At the GGA-PBEsol level, potarite (PdHg) (P4/mmm) shows a N(E) within ~0.4 eV of E_F of 0.294 states/eV per atom.

According to r²SCAN, a two-dimensional (2D) nanosheet of MnNb2S6 (C2/m) (2 layers thick) (remark: not the ground state) has an electron work function of 5.92 eV.

At the PET-OMat-S (machine-learned potential) level, Ba3PtPd4Au4 (P2) shows a ΔE_f of -0.58 eV/atom.

According to HSE, SnSi3Ge4 (Fmm2) has a computed maximum bandgap in the neighbourhood of the Fermi energy of 1.017 eV and a computed electronic gap between occupied and empty levels of 1.017 eV.

At the HSE level, RhCo5Ni2 (Pmmn) (remark: doubtful: the cells may be in different spin or electronic states, so their differences needn't come from the stated change) shows a N(E) within ~0.4 eV of E_F of 0.401 states/eV per atom, an electron spin polarization in an energy window around E_F of -55.19 % and a highest spin moment of any atom of 2.170 Bohr magnetons.

At the r²SCAN level, the (100) facet of V5Pd (C2/m) (thickness t = 13.3 Å) shows a surface energy of 3.12 J/m².

At the HSE level, the (10-11) surface of Ta5Nb2Co6 (R-3m) (12.6 Å film) shows an electron work function of 4.14 eV.

At the BEEF-vdW level, the (100) facet of ZrPd2Al5 (I4/mmm) (thickness t = 10.2 Å) (remark: doubtful: it includes the strain energy of another functional's geometry) shows a surface energy of 1.67 J/m².

According to HSE, AgSbH6 (Fm-3m) has a computed bandgap of 0.00 eV.

According to BLYP, a (100) film of Fe7Ni3 (about 13 Å thick ({110} on the underlying cubic axes)) has a N(E) within ~0.2 eV of E_F of 1.049 states/eV per atom, an electron spin polarization in an energy window around E_F of -47.23 % and a highest spin moment of any atom of 2.979 Bohr magnetons.

According to PET-OMat-S (machine-learned potential), a neutral C interstitial in Fe6GeSi (P4/mmm) (32-atom cell, from the pure elements) has a ΔE_f of 0.51 eV.

At the TM level, the (110) facet of Ir2ZnGa (P4/mmm) (thickness t = 8.5 Å) (remark: doubtful: it includes the strain energy of another functional's geometry) shows a surface energy of 2.36 J/m².

At the HSE level, Ti2Pd (Fmmm) shows a computed bandgap of 0.00 eV.

At the HSE level, Ti3FeIr2 (P4/mmm) (remark: doubtful: it includes the strain energy of another functional's geometry) shows a ΔE_f of -0.66 eV/atom.

At the GGA-PBEsol level, a neutral vanadium-on-Nb antisite (site 4 of 4) in NbVCo2Ge2 (Pm) (48-atom cell, chemical potentials of the pure elements) shows a ΔE_f of 0.45 eV.

According to PBEsol+DMFT, Ta3TiSi4 (Cmc21) has a largest paramagnetic-state d-shell local moment at long times of 0.128 Bohr magnetons, a max. instantaneous d moment of 1.624 Bohr magnetons and a quasiparticle mass enhancement factor m*/m_b of 1.040.

According to WC, V3Cr3Mn2 (Pmmm) has a N(E) within ~0.4 eV of E_F of 0.631 states/eV per atom.

According to PET-MAD-S 1.6 (machine-learned potential), Y6PtZn5 (Cmmm) has a ΔE_f of -0.57 eV/atom.

At the PET-MAD-S 1.6 (machine-learned potential) level, LaCN2F (Cmcm) shows a ΔE_f of -1.93 eV/atom.

According to DD-r²SCANH, a Pb_{Sc} center in scandium aluminate perovskite (substitution level 1/8) has a computed maximum bandgap in the neighbourhood of the Fermi energy of 3.078 eV, a computed electronic gap between occupied and empty levels of 2.005 eV, a total spin moment m_s of the cell of 1 Bohr magnetons and a highest spin moment of any atom of 0.229 Bohr magnetons.

According to HSE, the (010) facet of La3NTeSe (P21/m) (thickness t = 8.4 Å) (remark: doubtful: it includes the strain energy of another functional's geometry) has a surface energy of 0.82 J/m².

At the r²SCAN+rVV10 level, S substituting for Br in WOBr2I2 (C2/m) (25% S) shows a unit cell dimension a of 13.28 Å, a b-axis lattice constant of 3.735 Å, a c of 9.046 Å, an avg. dopant–NN distance of 2.126 Å and an atomic volume change ΔΩ/Ω_0 of -1.716 %.

At the r²SCAN+SOC level, a neutral Ta_{Sn} center in Ta3Sn (P4/mmm) (Ta-rich limit, 32-atom supercell) shows a ΔE_f of 0.11 eV.

At the HISS level, the (100) facet of Pd3Se2 (Cmcm) (thickness t = 7.1 Å) shows an electron work function of 5.24 eV.

At the r²SCAN level, NaBH3 (P-1) shows a unit cell dimension a of 4.439 Å, a b-axis lattice constant of 4.793 Å, a c of 5.487 Å, a mass density of 1.303 g/cm³, a nearest-neighbor distance averaged over all atoms of 1.444 Å and a minimum interatomic distance of 1.236 Å.

According to r²SCAN, a P_{N} center (next to 3 Mo and 3 W) in WMo2CrN4 (P-6m2) (substitution level 1/16) has a substitution energy of 2.53 eV.

At the mTASK level, the (100) surface of ScNi2P2 (I4/mmm) (7.4 Å film) shows a N(E) within ~0.2 eV of E_F of 0.404 states/eV per atom.

At the r²SCAN level, S substituting for Sb in InSb (P3m1) (1 in 18) shows a unit cell dimension a of 4.629 Å, a c of 7.542 Å, an average bond length at the dopant site (4 nearest neighbors) of 2.709 Å and an atomic volume change ΔΩ/Ω_0 of -0.584 %.

According to GGA-PBEsol, Ca4LaSe5 (I4/mmm) has a ΔE_f of -2.03 eV/atom.

At the optB88-vdW level, a neutral Mo_{W} center in TaW2MoSe8 (P-6m2) (36-atom supercell) shows a N(E) within ~0.4 eV of E_F of 0.217 states/eV per atom.

At the GGA-PBEsol level, an As_{Ta} center in M'-type yttrium tantalate (substitution level 1/4) shows a computed maximum bandgap in the neighbourhood of the Fermi energy of 3.890 eV and a computed electronic gap between occupied and empty levels of 3.890 eV. When YTaO4 (P2/c) is measured, the optical gap is 5.1 eV (at an unstated temperature, from absorption and luminescence, on a powder).

According to HISS, the (110) facet of Ti3Mo2Pt (P4/mmm) (thickness t = 6.7 Å) (remark: doubtful: it includes the strain energy of another functional's geometry) has a surface energy of 2.43 J/m².